Simulation summary

## Ca4BiTe2Br (I4/mmm), at 2 GPa
PBEsol0 results
volume: 29.8 Å³ per atom

## K3RbBeAs2 (R3m)
r²SCAN+D3(BJ)-ATM results
volume: 34.6 Å³ per atom

## ZrGa2Si (P4/mmm, no. 123)
MS-B86bl results
volume: 16.8 Å³ per atom

## Sc2AlF9 (P-3m1)
r²SCAN+D3(BJ)-ATM results
volume: 14.6 Å³ per atom

## Mg4LaY (F-43m, no. 216), (110)-plane biaxial strain: -4.5%
DFT-PBEsol results
volume: 24.8 Å³ per atom

## ScAgSiSn (Pmmm, no. 47)
LAK results
volume: 20.0 Å³ per atom

## K2Pt3Se4 (Fmmm, no. 69)
DFT-PBEsol results
volume: 25.6 Å³ per atom

## ordered W1.5Mo1.5Pt (P-4m2, no. 115)
PET-OMat-S (machine-learned potential) results
volume: 15.7 Å³ per atom

## Ta8NiSi3 (P422, no. 89)
DFT-r2SCAN results
volume: 15.9 Å³ per atom

## CdV2Te4 (C2/m, no. 12)
DFT-r2SCAN results
volume: 26.7 Å³ per atom

## CsZnSb (F-43m)
DFT-PBEsol results
volume: 33.0 Å³ per atom

## Sc2SnTe (C2/m, no. 12)
DFT-HSE06 results
volume: 25.6 Å³ per atom

## Ga3Al2N4P (R3m), -0.5% biaxial strain in the (10-10) plane
PET-OMAD-S (machine-learned potential) results
volume: 12.3 Å³ per atom

## SrMgAu2In2 (P-3m1)
r²SCAN+SOC results
volume: 24.1 Å³ per atom

## NbPd5Zn (P4/mmm, no. 123)
SG4 results
volume: 15.3 Å³ per atom

## Nb10SnPb (C2/m, no. 12), uniaxially strained by -1.5% along [100]
PET-OMAD-S (machine-learned potential) results
volume: 18.1 Å³ per atom

## LiFeZr2O6 (R3, no. 146)
Hartree-Fock results
volume: 11.8 Å³ per atom

## In2Te (Cmcm, no. 63), (100)-plane biaxial strain: +1%
DFT-r2SCAN results
volume: 31.1 Å³ per atom

## PdAuPtSn2 (P3m1)
MS1 results
volume: 19.1 Å³ per atom

## ScS (P-6m2, no. 187)
PET-OMAD-S (machine-learned potential) results
volume: 17.4 Å³ per atom
experiment: ScS (Fm-3m): volume 17.23 Å³/atom (diffraction)

## NiAs-type AlAs
GFN1-xTB (tight binding) results
remark: doubtful: it relaxed to a cell whose proportions differ from the given one's by over 8%
volume: 16.8 Å³ per atom
experiment: AlAs (F-43m): volume 22.67 Å³/atom (diffraction)

## K2NaOBr (P4/mmm)
MACE-MPA-0 (machine-learned potential) results
volume: 26.3 Å³ per atom

## LaGeAl (P63/mmc)
PET-OMat-S (machine-learned potential) results
volume: 23.7 Å³ per atom
experiment: LaGeAl (I41md): volume 23.23 Å³/atom (diffraction)

## Co5Al3 (Im-3m)
DFT-r2SCAN results
volume: 11.4 Å³ per atom